## TaMoN2 in Pmm2, #25
PBEsol results
energy of formation: -0.96 eV per atom

## GeBi2Te4 in I-4m2
GFN1-xTB (tight binding) results
remark: without LO-TO splitting
top optical phonon: 148 cm⁻¹
observed: GeBi2Te4 (R-3m): highest zone-centre phonon 152 cm⁻¹ (single crystal, 300 K, Raman scattering)

## VPd2 in Immm
HSE06 results
density of states within about 0.2 eV of the Fermi level: 0.625 states/eV per atom
mean Fermi velocity: 5.413 10⁵ m/s

## LuBiO2 in R-3m, #166, under uniaxial strain of +1.5% in the [0001] direction
revTPSS results
calculated band gap: 0.00 eV

## VSnPtSe6 in Cm, #8, opposite spins on successive (001) layers
HSE12 results
largest spin moment on one atom: 1.909 μB

## TiW2CrN2 in P4mm, #99
optB88-vdW results
density of states within about 0.2 eV of the Fermi level: 0.339 states/eV per atom

## lead hafnate in R3c, #161
HSE06 results
calculated band gap: 4.07 eV
observed: PbHfO3 (perovskite, Pbam): band gap 3.4 eV (optical measurement)

## PtAgF6 in R-3, #148, at 12 GPa
PBEsol results
volume: 11.4 Å³ per atom

## C10H10Au2Cl2N2S2 in P-1
LDA results
remark: doubtful
mean electron mass: 4.63 electron masses

## Au2SiSe2S in Cmc2_1, #36
PBEsol results
energy of formation: -0.20 eV per atom

## Zr4Ta4TeSe3 in I4mm
rVV10 results
volume: 21.8 Å³ per atom

## Pb2HfTiO6 in P4/mmm, #123
QSGW results
onset of strong absorption (10 per μm): 4.488 eV
reflectance at 589 nm: 18.03 %
refractive index at 589 nm: 2.476
extinction coefficient at 589 nm: 0.000
refractive index at 193 nm: 2.975
extinction coefficient at 193 nm: 1.446

## Zn2SnGeP4 in P1
r²SCAN results
calculated band gap: 1.40 eV

## V5Pt3 in P-4m2, #115
PBEsol results
calculated band gap: 0.00 eV

## InGaO3 in Cmc2_1, #36, (010) in-plane biaxial strain of -1%
HSE06+D3 results
calculated smallest direct gap: 3.641 eV
energy relative to the unstrained cell: 2.254 meV/atom
mean in-plane stress, positive in tension: -2.793 GPa
observed: unstrained InGaO3 (β-Ga2O3 type, C2/m): band gap 3.3 eV (approximate)

## xenon in Fm-3m, #225
rVV10 results
volume: 55.0 Å³ per atom

## h-BN in P63/mmc, -1.5% biaxial strain in the (0001) plane
rev-vdW-DF2 results
remark: doubtful
hole mass (harmonic mean over directions): 0.950 m_e

## Nb3MoC4 in R-3m, #166
PET-MAD-S 1.6 (machine-learned potential) results
lowest optical phonon at the zone centre (negative if imaginary): 42.16 cm⁻¹

## Cd6LaSc in P4/mmm, #123, (001) in-plane biaxial strain of +1.6%
r²SCAN results
density of states within about 0.2 eV of the Fermi level: 0.389 states/eV per atom
energy relative to the unstrained cell: 1.490 meV/atom
mean in-plane stress, positive in tension: 0.795 GPa

## NiAgAl4 in P4/mmm
r²SCAN results
volume: 16.7 Å³ per atom

## C16H4Br4N4 in P-1, #2, (100) in-plane biaxial strain of +3.6%, no out-of-plane cell relaxation
rVV10 results
remark: doubtful
mean electron mass: 2.85 electron masses

## RbHgTlCl6 in P312, #149, in the unit cell of CsHgTlCl6
r²SCAN results
elastic constant C33: 10.82 GPa
elastic constant C44: 3.39 GPa
Poisson's ratio (Hill average): 0.355
longitudinal speed of sound in a polycrystal: 2.012 km/s
transverse speed of sound in a polycrystal: 0.954 km/s
elastic Debye temperature: 97.27 K

## In5Ga3Te4Se4 in P3m1, #156, (0001) in-plane biaxial strain of -1.5%, no out-of-plane cell relaxation
LDA results
remark: doubtful: the gap is so narrow that the bands may be crossed or inverted
calculated smallest direct gap: 0.129 eV

## Ta3Co4Al in P4/mmm, #123
r²SCAN results
volume: 13.3 Å³ per atom

## Ga4AlP3As2 in Imm2, #44
PBEsol results
lowest optical phonon at the zone centre (negative if imaginary): 66.17 cm⁻¹

## scandium bismuthide in Pm-3m, #221
r²SCAN results
energy of formation: -0.47 eV per atom

## rhombohedral LaAlO3 in R-3c, +2% biaxial strain in the (10-10) plane, other dimensions held
MGGAC results
calculated smallest direct gap: 4.672 eV
observed: unstrained LaAlO3 (perovskite, R-3c): band gap 5.6 eV

## MnIrCoSn in F-43m, #216
optB88-vdW results
density of states within about 0.2 eV of the Fermi level: 0.285 states/eV per atom
mean Fermi velocity: 5.835 10⁵ m/s
spin polarisation near the Fermi level: 86.51 %
largest spin moment on one atom: 3.424 μB

## La2NiAs in Pnma, #62
r²SCAN results
density: 6.883 g/cm³
mean distance to the nearest neighbour: 2.674 Å
lattice constant a: 7.903 Å
lattice constant b: 4.393 Å
lattice constant c: 11.44 Å
mean distance from the As site to its first shell of neighbours: 2.527 Å

## Cs2PdF6 in Fm-3m, on the lattice of Fr2PdF6
PBEsol results
remark: doubtful
hole mass (harmonic mean over directions): 6.987 m_e

## Sr2ZrAu3Sb4 in P-4m2, #115
MACE-MPA-0 (machine-learned potential) results
bulk modulus: 62 GPa

## TiMoCo3Pt3 in P-4m2, #115, (001) in-plane biaxial strain of -2.25%
PBEsol+DMFT results
largest lasting moment of a d shell in the paramagnet: 0.826 μB
largest instantaneous moment of a d shell: 1.778 μB
mass enhancement of the quasiparticles: 1.795